Crystal	Symmetry	Method	Remark	Result	observed
MgSn3O4	Amm2	MACE-MPA-0+D3(BJ) (machine-learned potential)	-	arithmetic mean of the Voigt and Reuss shear moduli 18.19 GPa; Young's modulus E in the Hill approximation 47.81 GPa	-
Mo2WTa3	Amm2, orthorhombic	PET-OMAD-S (machine-learned potential)	-	arithmetic mean of the Voigt and Reuss shear moduli 65.81 GPa; Young's modulus E in the Hill approximation 179.6 GPa; Poisson's ratio (Hill) 0.364; polycrystalline longitudinal elastic wave velocity vl 4.466 km/s; shear sound speed (polycrystalline) 2.064 km/s; Debye characteristic temperature from elastic data 272.1 K	-
CsKCd2Cl6	Fm-3m	PBEsol	-	arithmetic mean of the Voigt and Reuss shear moduli 15.25 GPa; Young's modulus E in the Hill approximation 40.07 GPa; maximum zone-centre phonon frequency ω_max of the modelled cell 297.9 cm-1; Poisson's ratio (Hill) 0.314; polycrystalline longitudinal elastic wave velocity vl 3.932 km/s; shear sound speed (polycrystalline) 2.049 km/s	-
ordered BaI1.75Cl0.25	Pm, monoclinic	r²SCAN	-	arithmetic mean of the Voigt and Reuss shear moduli 7.76 GPa; Young's modulus E in the Hill approximation 20.71 GPa; maximum zone-centre phonon frequency ω_max of the modelled cell 132.6 cm-1; energy relative to the composition-weighted average of BaCl2 and BaI2 in their Pnma forms 0.944 meV per atom; Poisson's ratio (Hill) 0.334; polycrystalline longitudinal elastic wave velocity vl 2.514 km/s	-
ZnCdSb3I	Cc, monoclinic	PET-MAD-S 1.6+D3(BJ) (machine-learned potential)	-	arithmetic mean of the Voigt and Reuss shear moduli 17.20 GPa; Young's modulus E in the Hill approximation 43.43 GPa; Poisson's ratio (Hill) 0.263; polycrystalline longitudinal elastic wave velocity vl 2.975 km/s; shear sound speed (polycrystalline) 1.688 km/s; Debye characteristic temperature from elastic data 178.4 K	-
Y2Be3As4	P-6m2, hexagonal	MACE-MPA-0 (machine-learned potential)	-	arithmetic mean of the Voigt and Reuss shear moduli 32.96 GPa; Young's modulus E in the Hill approximation 83.77 GPa; C11 117.8 GPa; C12 43.96 GPa; C13 29.06 GPa; C33 110.1 GPa	-
Y4P2Se2S	P-42m, tetragonal	PET-MAD-S 1.6 (machine-learned potential)	-	arithmetic mean of the Voigt and Reuss shear moduli 9.69 GPa; Young's modulus E in the Hill approximation 27.31 GPa; maximum zone-centre phonon frequency ω_max of the modelled cell 365.1 cm-1; energy relative to the composition-weighted average of Y4P2Se3 and Y4P2S3 in their P-43m forms -1.828 meV per atom; Poisson's ratio (Hill) 0.409; polycrystalline longitudinal elastic wave velocity vl 4.184 km/s	-
NiPtCo	P3m1, trigonal	EAM (force field)	-	arithmetic mean of the Voigt and Reuss shear moduli 57.77 GPa; Young's modulus E in the Hill approximation 157.1 GPa; C11 288.2 GPa; C12 155.9 GPa; C13 129.3 GPa; C33 280.5 GPa	-
CoRuTa2	P4/mmm, tetragonal	PET-OMat-S (machine-learned potential)	not the ground state	arithmetic mean of the Voigt and Reuss shear moduli 43.65 GPa; Young's modulus E in the Hill approximation 123.0 GPa; C11 273.6 GPa; C12 183.6 GPa; C13 215.4 GPa; C33 243.9 GPa	-
Ni3Pd2	I4/mmm, tetragonal	MEAM (force field)	-	arithmetic mean of the Voigt and Reuss shear moduli 70.32 GPa; Young's modulus E in the Hill approximation 187.5 GPa; C11 317.2 GPa; C12 108.2 GPa; C13 153.4 GPa; C33 228.8 GPa	-
Ta2VC3	Immm	PET-OMat-S (machine-learned potential)	-	arithmetic mean of the Voigt and Reuss shear moduli 174.7 GPa; Young's modulus E in the Hill approximation 437.7 GPa; Poisson's ratio (Hill) 0.253; polycrystalline longitudinal elastic wave velocity vl 6.715 km/s; shear sound speed (polycrystalline) 3.863 km/s; Debye characteristic temperature from elastic data 581.2 K	-
Ca2AsP5	Cm	PET-OMAD-S (machine-learned potential)	-	arithmetic mean of the Voigt and Reuss shear moduli 22.46 GPa; Young's modulus E in the Hill approximation 58.76 GPa; maximum zone-centre phonon frequency ω_max of the modelled cell 431.7 cm-1; energy relative to the composition-weighted average of CaAs3 and CaP3 in their C2/m forms 19.80 meV per atom; Poisson's ratio (Hill) 0.308; polycrystalline longitudinal elastic wave velocity vl 4.989 km/s	-
NaLiNb2O6	R3	PBEsol+D3(BJ)-ATM	-	arithmetic mean of the Voigt and Reuss shear moduli 42.93 GPa; Young's modulus E in the Hill approximation 111.3 GPa; energy relative to the composition-weighted average of LiNbO3 and NaNbO3 in their R-3 forms 8.800 meV per atom; Poisson's ratio (Hill) 0.297; polycrystalline longitudinal elastic wave velocity vl 5.759 km/s; shear sound speed (polycrystalline) 3.096 km/s	-
In4Al3GaS4Se4	Pm	MACE-MPA-0+D3(BJ) (machine-learned potential)	-	arithmetic mean of the Voigt and Reuss shear moduli 18.22 GPa; Young's modulus E in the Hill approximation 45.49 GPa; maximum zone-centre phonon frequency ω_max of the modelled cell 406.3 cm-1; energy relative to the composition-weighted average of InGaSSe and InAlSSe in their Pm forms -3.517 meV per atom; Poisson's ratio (Hill) 0.248	-
zinc-blende HgSe	F-43m, cubic	PBE+D4	doubtful	arithmetic mean of the Voigt and Reuss shear moduli 10.09 GPa; Young's modulus E in the Hill approximation 28.27 GPa; C11 53.61 GPa; C12 44.84 GPa; C44 17.44 GPa; Poisson's ratio (Hill) 0.401	shear modulus = 14.8 GPa (isotropic average of measured elastic constants), C11 = 61 GPa (300 K), C12 = 46.4 GPa (ultrasonic), C44 = 22.7 GPa (ultrasonic wave velocities), Poisson's ratio = 0.361 (isotropic average of measured elastic constants)
ordered Sn0.5Si0.5O2	C2, monoclinic	PBE	-	arithmetic mean of the Voigt and Reuss shear moduli 14.27 GPa; Young's modulus E in the Hill approximation 33.90 GPa	-